Computed values

Crystal; Space group; Case; Method; Remark; Highest Γ-point phonon frequency [cm⁻¹]; experiment
Bi3Zn3MgCs; Pmm2; -; r2SCAN; without LO-TO splitting; 235; -
MgLi2Cl2Br2; Cmmm; -; r2SCAN; without LO-TO splitting; 352; -
Li2Mg2TlGaO6; C2; -; PBEsol; without LO-TO splitting; 574; -
CdAg2SiSe4; I-42m; +0.5% uniaxial strain parallel to [001]; PBEsol; without LO-TO splitting; 400; -
ZnCdMg2O4; R3m; -; MACE-MPA-0 (machine-learned potential); without LO-TO splitting; 542; -
Al2Zn2Se3Te2; P-3m1; -; LDA+U; without LO-TO splitting; 456; -
WSSe; P-6m2; +3.6% shear strain between [1-100] and [0001]; rVV10; without LO-TO splitting; 404; WSSe (P3m1): highest zone-centre phonon 422 cm⁻¹ (film, 1 layer, 10 K, Raman)
rubidium hexafluorobromate(V); R-3m; biaxial ε∥ = -1.5%, (10-10) plane; WC; without LO-TO splitting; 537; unstrained RbBrF6 (R-3): highest zone-centre phonon 564 cm⁻¹ (powder, Raman spectroscopy at room temperature)
VK2I3F; Immm; -; PBEsol; without LO-TO splitting; 339; -
RuFe5; Cmmm; -; PET-OMat-S (machine-learned potential); without LO-TO splitting; 292; -
AsS2; C2/m; -; r²SCAN+D3(BJ); without LO-TO splitting; 484; -
TaV2; Cmcm; -; PET-OMAD-S (machine-learned potential); without LO-TO splitting; 245; -
Hf3S4Te2; C2/m; biaxial ε∥ = +1%, (100) plane; rVV10; without LO-TO splitting; 309; -
HfMgSiO5; Cc; at 12 GPa; PBEsol; without LO-TO splitting; 1030; -
Ru3MoTi4; P4/mmm; -; SevenNet-l3i5 (machine-learned potential); without LO-TO splitting; 319; -
Ni5Mg; Cmmm; -; PBEsol; without LO-TO splitting; 362; -